Formula & Symmetry & System & Functional & Remark & Result & observed \\
\hline
AuLuGe & P6₃mc & - & PW91 & - & ΔHf -0.74 eV per atom & - \\
BST50 & Cm & +3% biaxial strain parallel to (001), zero out-of-plane strain & PBE & - & me* 1.28 m_e & - \\
AuCoNbLa & Amm2 & - & PW91 & - & electronic DOS in a window of about ±0.2 eV centered on the Fermi energy 0.949 states/eV per atom; average vF 2.932 10⁵ m/s & - \\
yttrium mononitride & P6₃/mmc & initialized in the NiAs-type phase & PET-OMAD-S (machine-learned potential) & - & atomic volume 14.6 A^3/atom & YN (Fm-3m): volume 14.50 Å³/atom (diffraction) \\
Al₂FeO₄F & P1 & - & PBE+U & - & atomic volume 12.0 A^3/atom & - \\
TiGeO4 & P21/c & -1.5% uniaxial strain along [100] & HSEsol & - & calculated lowest direct band-gap energy E_dir 3.151 eV & - \\
NbWSe₄ & - & freestanding sheet & r2SCAN & - & WF 5.65 eV & - \\
beta-titanium & - & - & GFN1-xTB (tight binding) & - & atomic volume 17.8 A^3/atom & volume 17.68 Å³/atom (298 K, diffraction) \\
Fe₂MoHfSb₂ & R3m & (0001)-plane biaxial strain: +0.5% & PBEsol & - & energy relative to the unstrained structure 0.659 meV/atom; average in-plane stress (tensile positive) 1.360 GPa & - \\
TaTiC₂ & R3̄m & - & PBE & - & atomic volume 10.7 A^3/atom & - \\
PdNi & Pm3̄m & at 1.5 GPa & PBEsol & - & atomic volume 12.5 A^3/atom & - \\
K2HfMoO6 & P4/mmm & - & PBE & - & atomic volume 13.4 A^3/atom & - \\
Si3GeO8 & C2 & - & PBEsol & - & softest optical mode frequency at q = 0 (negative if unstable) 52.59 cm⁻¹; ⟨ε∞⟩ 2.412; static refractive index n(0) averaged over directions 1.553 & - \\
Ba₃O₂S & I4/mmm & - & HSE06@PBE & - & calculated lowest direct band-gap energy E_dir 3.120 eV & - \\
Ga₂InSb₃ & P3m1 & - & r2SCAN & - & atomic volume 31.0 A^3/atom & - \\
cubic boron nitride & - & (111)-plane biaxial strain: +3% & PBE & without LO-TO splitting & top zone-centre optical mode 1028 cm⁻¹ & unstrained BN (zinc blende, F-43m): highest zone-centre phonon 1055 cm⁻¹ (UV Raman) \\
LaRu4P12 & Im-3 & +1% uniaxial strain along [001] & r2SCAN & - & atomic volume 15.6 A^3/atom & - \\
Ga₅In₃N₈ & Pm & (001)-plane biaxial strain: +0.5% & PW91 & - & atomic volume 13.5 A^3/atom & - \\
BFN & P4/mmm & - & AM05 & not the ground state & atomic volume 13.2 A^3/atom & - \\
C1b CoMnSb & - & - & r2SCAN & doubtful & atomic volume 16.7 A^3/atom & - \\
Al₃PAs₂ & Imm2 & - & r2SCAN & - & aggregate compressional wave velocity VP 6.610 km s⁻¹; polycrystalline transverse sound velocity 3.789 km s⁻¹; Debye temperature ΘD from the average sound velocity 446.8 K & - \\
GaInN₂ & P3m1 & -1.5% axial strain along [112̄0] at fixed cross-section & PBEsol & - & average nearest-neighbor distance 1.983 angstrom; shortest In–neighbor distance in the first coordination shell 2.094 angstrom; distance from indium to the furthest atom in its first coordination sphere 2.162 angstrom & - \\
spinel Sc₂CdS₄ & - & - & PBEsol & doubtful & ε(0) 16.6 & - \\
CuYOS & Pmm2 & at 15 GPa & MACE-MPA-0 (machine-learned potential) & - & atomic volume 15.1 A^3/atom & - \\
CuScSTe & Pmm2 & under uniaxial strain of -3% in the [001] direction & PBEsol & - & softest optical mode frequency at q = 0 (negative if unstable) 84.04 cm⁻¹ & - \\
Zn₂SSe & P4̄m2 & - & LDA & - & calculated lowest direct band-gap energy E_dir 1.426 eV & - \\
Rb₆ClBr₅ & C2/m & - & PBEsol & - & me* 0.31 m_e & - \\
Ta2NbC3 & C2/c & - & PBE & - & atomic volume 11.2 A^3/atom & - \\
Nb₂S₃Se & P6̄m2 & P3m1 ordered phase, 15% dissimilar pairs & vdW-DF-C09 & doubtful: it includes the strain energy of another functional's geometry & ΔE relative to the P3m1 ordered structure (20% unlike pairs) 4.796 meV/atom & - \\
MoNb₅N₆ & Amm2 & under uniaxial strain of -2% in the [010] direction & PBE & - & electronic DOS in a window of about ±0.4 eV centered on the Fermi energy 0.212 states/eV per atom; energy relative to the unstrained structure 6.866 meV/atom; uniaxial stress σ (positive in tension) -10.51 GPa & - \\
SnZnO₂ & P4mm & - & GLLB-SC & doubtful & directionally averaged hole effective mass (harmonic mean) 1.903 m_e & - \\
Ru₂LaNaO₆ & Amm2 & (001)-plane biaxial strain: +1% & PBE & - & distance from oxygen to the furthest atom in its first coordination sphere 2.079 angstrom; out-of-plane strain ε⊥ for the (001) orientation -0.983 % & - \\